orthorhombic TaMoO$_{4}$ [Cmmm, orthorhombic] by HSE06 => electronic dielectric constant 5.76, refractive index n 2.40, birefringence Δn 0.368, electronic zero-frequency reflectivity R(0) 0.170, clamped-ion polarisability 10.5 Å³ per formula unit
orthorhombic Sr$_{2}$CdAs$_{2}$ [Cmc2$_{1}$, orthorhombic] by HSE06 => electronic dielectric constant 8.60, refractive index n 2.93, birefringence Δn 0.042, electronic zero-frequency reflectivity R(0) 0.242, clamped-ion polarisability 24.4 Å³ per formula unit
hexagonal BaAgSb [P6$_{3}$/mmc, hexagonal] by HSE06 => electronic dielectric constant 11.5, refractive index n 3.39, birefringence Δn 0.658, electronic zero-frequency reflectivity R(0) 0.296, clamped-ion polarisability 17.3 Å³ per formula unit
Ca2MnTiO6 [P21/c] by r²SCAN+U and HSE06 => electronic dielectric constant 5.74, ε$_{ion}$ 39.2, refractive index n 2.40, birefringence Δn 0.014, electronic zero-frequency reflectivity R(0) 0.169, clamped-ion polarisability 15.7 Å³ per formula unit
monoclinic Ba$_{2}$SrCaTe$_{4}$ [P2/m, monoclinic] by r²SCAN and r²SCAN+rVV10 => electronic dielectric constant 5.57, ε$_{ion}$ 5.65, refractive index n 2.36, birefringence Δn 0.015, electronic zero-frequency reflectivity R(0) 0.164, clamped-ion polarisability 44.6 Å³ per formula unit
rhombohedral FeScIn$_{2}$O$_{6}$ [R3, rhombohedral] by r²SCAN+U and HSE06 => electronic dielectric constant 4.45, ε$_{ion}$ 11.9, refractive index n 2.11, birefringence Δn 0.071, electronic zero-frequency reflectivity R(0) 0.127, clamped-ion polarisability 15.1 Å³ per formula unit
triclinic silver(I) dichromate [P$\bar{1}$, triclinic] by HSE06 => electronic dielectric constant 4.87, refractive index n 2.21, birefringence Δn 0.206, electronic zero-frequency reflectivity R(0) 0.142, clamped-ion polarisability 19.6 Å³ per formula unit
spinel Mn ferrite [Fd$\bar{3}$m, cubic] by r²SCAN+U and HSE06 => electronic dielectric constant 5.33, ε$_{ion}$ 11.2, refractive index n 2.31, birefringence Δn 0.000, electronic zero-frequency reflectivity R(0) 0.156, clamped-ion polarisability 10.9 Å³ per formula unit; vs experiment: refractive index 2.3 (jacobsite, at 589 nm)
SrGa2S4 [Cccm] by HSE06 => electronic dielectric constant 4.64, refractive index n 2.15, birefringence Δn 0.220, electronic zero-frequency reflectivity R(0) 0.134, clamped-ion polarisability 21.9 Å³ per formula unit
PbNiF6 [R-3] by r²SCAN+U and HSE06 => electronic dielectric constant 2.60, ε$_{ion}$ 3.26, refractive index n 1.61, birefringence Δn 0.026, electronic zero-frequency reflectivity R(0) 0.055, clamped-ion polarisability 8.91 Å³ per formula unit
monoclinic Ba$_{7}$Bi$_{4}$O [C2/m, monoclinic] by r²SCAN and r²SCAN+rVV10 (remark: has imaginary modes) => electronic dielectric constant 7.74, refractive index n 2.78, birefringence Δn 0.090, electronic zero-frequency reflectivity R(0) 0.222, clamped-ion polarisability 86.6 Å³ per formula unit, highest longitudinal-optic (LO) polar mode frequency 429 1/cm
triclinic Li$_{8}$Ta$_{2}$O$_{9}$ [P$\bar{1}$, triclinic] by r2SCAN => electronic dielectric constant 3.46, ε$_{ion}$ 13.1, refractive index n 1.86, birefringence Δn 0.046, electronic zero-frequency reflectivity R(0) 0.090, clamped-ion polarisability 19.3 Å³ per formula unit
tetragonal Y$_{2}$Hf$_{2}$O$_{5}$Se$_{2}$ [I4/mmm, tetragonal] by r2SCAN => electronic dielectric constant 5.24, ε$_{ion}$ 10.3, refractive index n 2.29, birefringence Δn 0.101, electronic zero-frequency reflectivity R(0) 0.154, clamped-ion polarisability 26.5 Å³ per formula unit
monoclinic Pd$_{2}$OF$_{3}$ [Pm, monoclinic] by PBEsol+U => electronic dielectric constant 9.63, ε$_{ion}$ 2.96, refractive index n 3.10, birefringence Δn 0.428, electronic zero-frequency reflectivity R(0) 0.263, clamped-ion polarisability 13.6 Å³ per formula unit
rocksalt rubidium fluoride by HSE06 => electronic dielectric constant 1.99, refractive index n 1.41, birefringence Δn 0.000, electronic zero-frequency reflectivity R(0) 0.029, clamped-ion polarisability 2.66 Å³ per formula unit; vs experiment: electronic permittivity 1.96, refractive index 1.396 (at 589 nm, 298 K)
monoclinic MgTiO(BO$_{3}$) [P2$_{1}$/c, monoclinic] by HSE06 => electronic dielectric constant 3.36, refractive index n 1.83, birefringence Δn 0.056, electronic zero-frequency reflectivity R(0) 0.086, clamped-ion polarisability 7.29 Å³ per formula unit
alpha-Hf2O(PO4)2 [C2/m] by HSE06 => electronic dielectric constant 2.98, refractive index n 1.73, birefringence Δn 0.028, electronic zero-frequency reflectivity R(0) 0.071, clamped-ion polarisability 16.1 Å³ per formula unit
SrPt2S4 [P21/m] by r2SCAN => electronic dielectric constant 8.57, ε$_{ion}$ 16.8, refractive index n 2.93, birefringence Δn 0.457, electronic zero-frequency reflectivity R(0) 0.241, clamped-ion polarisability 25.8 Å³ per formula unit
orthorhombic CaTi$_{3}$O$_{7}$ [Pnma, orthorhombic] by HSE06 => electronic dielectric constant 3.50, refractive index n 1.87, birefringence Δn 0.010, electronic zero-frequency reflectivity R(0) 0.092, clamped-ion polarisability 15.8 Å³ per formula unit
monoclinic Ba$_{2}$IrF$_{8}$ [C2/m, monoclinic] by r²SCAN and HSE06 (remark: has imaginary modes) => electronic dielectric constant 2.27, refractive index n 1.51, birefringence Δn 0.060, electronic zero-frequency reflectivity R(0) 0.041, clamped-ion polarisability 14.2 Å³ per formula unit, highest longitudinal-optic (LO) polar mode frequency 649 1/cm
monoclinic Ag$_{2}$Cu$_{3}$F$_{8}$ [C2/m, monoclinic] by r²SCAN and HSE06 => electronic dielectric constant 2.55, ε$_{ion}$ 4.04, refractive index n 1.60, birefringence Δn 0.100, electronic zero-frequency reflectivity R(0) 0.053, clamped-ion polarisability 14.5 Å³ per formula unit
tetragonal Ba$_{7}$SrTi$_{8}$O$_{24}$ [I4mm, tetragonal] by HSE06 => electronic dielectric constant 4.99, refractive index n 2.23, birefringence Δn 0.098, electronic zero-frequency reflectivity R(0) 0.145, clamped-ion polarisability 70.0 Å³ per formula unit
MgGa2Te4 [I-4] by r²SCAN and r²SCAN+rVV10 => electronic dielectric constant 7.73, ε$_{ion}$ 2.52, refractive index n 2.78, birefringence Δn 0.072, electronic zero-frequency reflectivity R(0) 0.222, clamped-ion polarisability 36.9 Å³ per formula unit
orthorhombic La$_{2}$Bi$_{2}$Ti$_{3}$O$_{12}$ [Fmm2, orthorhombic] by HSE06 => electronic dielectric constant 5.28, refractive index n 2.30, birefringence Δn 0.038, electronic zero-frequency reflectivity R(0) 0.155, clamped-ion polarisability 34.3 Å³ per formula unit